Simulation summary

Sn3Ge (I-42d) by DFT-HSE06 -> D(E) averaged from about 0.2 eV below to about 0.2 eV above EF 0.409 states/eV per atom
NpCuPO (P4/nmm), +1.6% uniaxial strain along [001] by DFT-HSE06 -> total magnetic moment per atom 0.7 μ_B/atom
AsFCl2 (Cm), at 1 GPa by rev-vdW-DF2 -> longest Cl–X distance (X = first-shell neighbor) 2.246 angstrom, dilatation ΔV/V -8.724 %
C4H12Br2CuN20 (P4nc) by rVV10 -> formation energy from the elements 0.0 eV/atom
TaNbP2 (P3m1) by DFT-PBEsol -> formation energy from the elements -0.1 eV/atom
PtCu3 (Pm-3m) by vdW-DF (remark: doubtful) -> mean Fermi speed 5.840 10⁵ m/s
K5AgAs2 (R-3m) by DFT-PBEsol -> volume per atom 32 Å3/atom
Mn5Ir4 (I4/mmm), at 3 GPa by DFT-PBEsol (remark: not the ground state; doubtful) -> volume per atom 13 Å3/atom
pyrite-type ZnO2, -3% uniaxial strain along [111] by DFT-HSE06 -> theoretical E_gap 4.5 eV; vs lab value: ZnO2 (Pa-3): band gap = 4.5 eV (nanostructure, optical measurement)
Al2Ga2S5Se (C2) by SCAN -> average electron effective mass 0.45 mₑ
HfCl4 (P2/c), +2% biaxial strain in the (001) plane, other dimensions held by DFT (LDA) (remark: doubtful) -> average electron effective mass 2.67 mₑ
Sc2SiSe (R-3m), +3% uniaxial strain along [11-20] by DFT-PBEsol -> theoretical E_gap 0.0 eV
NbRh5 (Cmmm), -1.6% biaxial strain in the (010) plane by DFT-r2SCAN -> D(E) averaged from about 0.2 eV below to about 0.2 eV above EF 0.770 states/eV per atom, elastic strain energy 10.73 meV/atom, mean in-plane stress σ∥ (positive = tensile) -7.365 GPa
ilmenite-type LiNbO3, +1.8% shear strain between [1-100] and [0001] by DFT-PBEsol -> theoretical smallest direct gap 3.958 eV; vs lab value: unstrained LiNbO3 (R3c): smallest direct gap = 4.3 eV (single crystal, 298 K, direct transition)
K2HgSiSe4 (I-42m) by MACE-MPA-0+D3(BJ) (machine-learned potential) -> volume per atom 27 Å3/atom
weberite-type Ag2Te2O7, +1.5% biaxial strain in the (001) plane, other dimensions held by DFT-PBEsol -> elastic strain energy 4.922 meV/atom, mean in-plane stress σ∥ (positive = tensile) 4.342 GPa
H4CdO2F2 (C2/m) by DFT-HSE06 -> theoretical E_gap 5.6 eV
Pb5SnS3Te3 (P3m1), +1.2% uniaxial strain along [0001] by DFT-r2SCAN -> theoretical smallest direct gap 0.703 eV
Mg4AuCu2Al (C2/m), +2.25% shear strain between [100] and [010] by DFT-PBEsol -> D(E) averaged from about 0.2 eV below to about 0.2 eV above EF 0.285 states/eV per atom, elastic strain energy 0.962 meV/atom, shear stress 0.840 GPa
monoclinic Ag2CO3 by TASK -> average electron effective mass 0.75 mₑ
In2O2ClBr (Pmm2), on the lattice of Tl2O2ClBr by SCAN+rVV10 -> theoretical smallest direct gap 2.612 eV
C7H10N2O2 (P-1) by r²SCAN+rVV10 -> volume per atom 8 Å3/atom; vs lab value: volume = 8.66 Å³/atom (150 K, diffraction)
Hf4MnCu (P4/mmm), +0.5% uniaxial strain along [100] by PET-OMat-S (machine-learned potential) -> volume per atom 18 Å3/atom
MoPd3Si5 (P3m1) by DFT-r2SCAN -> D(E) averaged from about 0.2 eV below to about 0.2 eV above EF 0.431 states/eV per atom